Calculated properties

vacancy-ordered double perovskite Rb2PbCl6 (Fm-3m) | hybrid DFT (HSE06) | calculated E_gap: 2.66 eV
Rb2WO4 (C2/m) | DFT (LDA) | calculated E_gap: 4.61 eV
Cs4Co2Fe2O9 (P-3) | r2SCAN+rVV10 | calculated E_gap: 1.43 eV
monoclinic LiVO3 | hybrid DFT (HSE06) | calculated E_gap: 4.65 eV [observed: band gap 3.1 eV (powder, 295 K, diffuse reflectance)]